| Formula | Space group | Case | expt. | Theory | Remark | Cell volume per atom [Å^3/atom] |
|---|---|---|---|---|---|---|
| gamma-TaNO | - | biaxially strained by +3% in the (001) plane | unstrained TaNO (C2/m): volume 13.51 Å³/atom (diffraction) | PET-OMAD-S (machine-learned potential) | - | 14 |
| high cristobalite (SiO2) | - | - | volume 15.04 Å³/atom (diffraction) | PBE+D2 | - | 17 |
| In6GaAs7 | R3m | - | - | PET-MAD-S 1.6+D3(BJ) (machine-learned potential) | - | 27 |
| ordered Ga0.5Al0.5Sb | #12 | - | - | r2SCAN | - | 23 |
| Sb2Te3 | #166 | - | volume 31.97 Å³/atom (302 K, diffraction) | PBE+D3(BJ) | - | 31 |
| VCuBr2F | P2/m | at 2.5 GPa | - | r2SCAN | - | 19 |
| ZnRh2O4 | #227 | - | volume 11.12 Å³/atom (diffraction) | r2SCAN | - | 11 |
| Co2IrPd2Si5 | #99 | 3 GPa | - | MACE-MPA-0 (machine-learned potential) | doubtful: it relaxed to a cell whose proportions differ from the given one's by over 8% | 12 |
| WMoIrO9 | #99 | - | - | SevenNet-0 (machine-learned potential) | - | 14 |
| MgS | #186 | - | MgS (Fm-3m): volume 17.61 Å³/atom (diffraction) | LDA | - | 22 |
| ordered PbS0.25Se0.25Te0.5 | #156 | - | - | PBE | - | 40 |
| MgSn3Zn2O6 | #6 | biaxially strained by -0.5% in the (001) plane | - | MACE-MPA-0+D3(BJ) (machine-learned potential) | - | 15 |